Simulation summary

wurtzite AlSb [P63mc], +1.5% biaxial strain in the (0001) plane / GGA-PBEsol / lattice constant a 4.415 Å / lattice constant c 7.107 Å / density 4.118 g/cm³ / mean distance to the nearest neighbour 2.683 Å / shortest distance from Al to its first shell of neighbours 2.683 Å / longest distance from Al to its first shell of neighbours 2.693 Å; vs lab value: unstrained AlSb (sphalerite, F-43m): density 4.218 g/cm³
fluorite-type SrCl₂ [#225], CaF2-type starting structure / GGA-PBEsol / volume 27.5 Å³/atom; vs lab value: volume 28.23 Å³/atom (diffraction)
cubic perovskite CaSnO3 [Pm-3m] / GGA-PBE / volume 13.4 Å³/atom; vs lab value: volume 12.28 Å³/atom (diffraction)
Rb₂Sb₂Fe₂O₇ [#164] / PBE+U / net magnetic moment 0.00 μB/atom
SnGeO4 [Cmmm], +1% biaxial strain in the (001) plane / GGA-PBEsol / volume 10.9 Å³/atom
Mo3ReS5Se3 [P3m1], +0.8% biaxial strain in the (0001) plane / DFT-LDA / density of states within about 0.4 eV of the Fermi level 0.252 states/eV per atom / largest spin moment on one atom 0.000 μB
WMoTe4 [P-6m2] / rev-vdW-DF2 / shear modulus (Hill average) 32.18 GPa / Young's modulus (Hill average) 76.26 GPa / elastic constant C11 130.5 GPa / elastic constant C12 28.75 GPa / elastic constant C13 11.84 GPa
YScBN₃ [#44] / TASK / calculated band gap 1.36 eV
FePtNi₂ [#156] / MACE-MPA-0 (machine-learned potential) / volume 12.8 Å³/atom
face-centered cubic Co / GGA-PBEsol / bulk modulus 247 GPa; vs lab value: bulk modulus 182 GPa (300 K)
NiAs-type PtBi [P63/mmc], at 4.5 GPa / RPBE / density of states within about 0.2 eV of the Fermi level 0.445 states/eV per atom / mean Fermi velocity 9.158 10⁵ m/s
SrMgS₂ [#166] / revPBE / volume 23.1 Å³/atom
AlB2-type VB2 [P6/mmm] / DFT-LDA / density of states within about 0.2 eV of the Fermi level 0.384 states/eV per atom / mean Fermi velocity 5.125 10⁵ m/s
VHfSi₂ [#47] / GGA-PBE / transverse speed of sound in a polycrystal 2.733 km/s / elastic Debye temperature 367.0 K
ordered MgS₀.₅Se₀.₅ [#156] / PET-OMAD-S (machine-learned potential) / lowest optical phonon at the zone centre (negative if imaginary) 61.41 cm⁻¹
dolomite (CaMgC₂O₆) / GGA-PBEsol (remark: doubtful) / hole mass (harmonic mean over directions) 3.887 m_e
VTi₃O₈ [#21], lattice parameters set to NbTi₃O₈ values / DFT-LDA / net magnetic moment 0.08 μB/atom
Tl3Br2I [P-6m2] / GGA-PBEsol / lowest optical phonon at the zone centre (negative if imaginary) 29.26 cm⁻¹ / mean electronic relative permittivity 5.629 / long-wavelength refractive index (mean over directions) 2.373
Mo3Re [P4/mmm] / PET-OMat-S (machine-learned potential) / formation energy 0.03 eV/atom
thortveitite-type Mg₂As₂O₇, uniaxially strained by +2% along [100] / GGA-PBE / energy relative to the unstrained cell 1.347 meV/atom / uniaxial stress, positive in tension 1.851 GPa
Ga₃P₂As [#20] / MACE-MPA-0 (machine-learned potential) / formation energy -0.41 eV/atom
Sr₂Hf₇O₁₆ [#148], (0001) biaxial strain, ε = -0.75% / GGA-PBE / energy relative to the unstrained cell 1.682 meV/atom / mean in-plane stress, positive in tension -2.604 GPa
SnGe [F-43m] / SCAN (remark: doubtful) / density of states within about 0.2 eV of the Fermi level 0.034 states/eV per atom
PbHg₄S₅ [#44] / GGA-PBE / mean electron effective mass 0.54 m_e
Fe₅Co₂Ni₃ [#10], uniaxially strained by +1% along [010] / GGA-PBE / calculated band gap 0.00 eV
CsKNiF₆ [#216] / GGA-PBE (remark: doubtful; without LO-TO splitting) / highest zone-center phonon frequency 601 cm-1
rutile TiO₂ [#136], (100) biaxial strain, ε = -3% / PBE0 / calculated band gap 4.27 eV; vs lab value: unstrained TiO2 (rutile, P42/mnm): band gap 3.0 eV
Mg₃Zn₄O₇ [#160], R3m chemical order, 29% hetero-pairs / GGA-PBE / lattice constant a 3.269 Å / lattice constant c 55.83 Å / density 4.303 g/cm³ / mean distance to the nearest neighbour 1.995 Å
K₂SeOF₄ [#63] / SCAN (remark: doubtful: it includes the strain energy of another functional's geometry) / formation energy -2.33 eV/atom
Sc3Si2N3O4 [I-4m2], at 10 GPa / PBE0 / calculated smallest direct gap 4.327 eV
HNiS₂ [#63] / GGA-PBEsol / calculated band gap 0.00 eV
ordered In₀.₅Ga₀.₅Se, two-dimensional crystal, uniaxially strained by +1% along a shortest lattice vector / GGA-PBEsol / calculated smallest direct gap 1.598 eV